Crystal	Symmetry	Case	Theory	Remark	Result	measured
ReAg2Cl6	R-3	sheet, 1 layer	LDA	-	largest single-site spin moment (m$_{max}$) 0.062 μB	-
orthorhombic diiron nitride	-	-	PBE	-	electronic DOS in a window of about ±0.4 eV centered on the Fermi energy 1.019 states/eV per atom; spin polarization near E$_{F}$ -50.87 %; largest single-site spin moment (m$_{max}$) 1.530 μB	ordered moment = 0.06 μB (for Fe, average moment per Fe)
NbMoCN	P3m1	neutral N vacancy, 36-atom cell, from the pure elements	PBE	-	formation energy 2.65 eV	-
trigonal FeHfGe	P31m, trigonal	-	r2SCAN	-	electronic DOS in a window of about ±0.4 eV centered on the Fermi energy 0.595 states/eV per atom	-
Sb2Te3	Pnma	sheet, 2 layers	HSE06@PBE	-	calculated minimum direct band gap 0.966 eV	-
fluorite-type CoSi2	Fm-3m	(111) surface, 9.2 Å film	LDA	-	mean NN distance 2.277 Å; extent of the slab's atomic coordinates along the surface normal 7.567 Å; minimum interatomic distance 2.263 Å	-
β-Zr$_{2}$N$_{2}$S	-	neutral Zr self-interstitial, cell size N$_{atoms}$ = 40	LDA	doubtful	net spin magnetization integrated over the cell 0.000 μB	-
trigonal AlInN$_{2}$	P3m1, trigonal	-	HSE06@PBE	-	calculated electronic band gap 2.08 eV	Al0.5In0.5N (alloy, wurtzite, P63mc): optical gap = 2.56 eV (film, sputtered on sapphire, degenerate n-type 10^20-10^21 cm-3, Burstein-Moss shifted)
cubic strontium titanate	-	neutral Sr-site vacancy, cell size N$_{atoms}$ = 40	PBE	-	mean radial displacement of the defect's first coordination shell (positive outward) 0.077 Å; maximum host-atom displacement 0.077 Å	-
BAs	Fmm2	sheet, 3 layers	LDA	-	E$_{vac}$ − E$_{CBM}$ 4.50 eV	-
WMoGeSi3	P4mm	(110) surface, 4.6 Å film	PBEsol	-	mean NN distance 2.528 Å; extent of the slab's atomic coordinates along the surface normal 2.516 Å; minimum interatomic distance 2.489 Å	-
tetragonal bismuth oxyiodide	-	free-standing 2D crystal, 2L	optB88-vdW	-	ionization potential (IP) 6.48 eV	-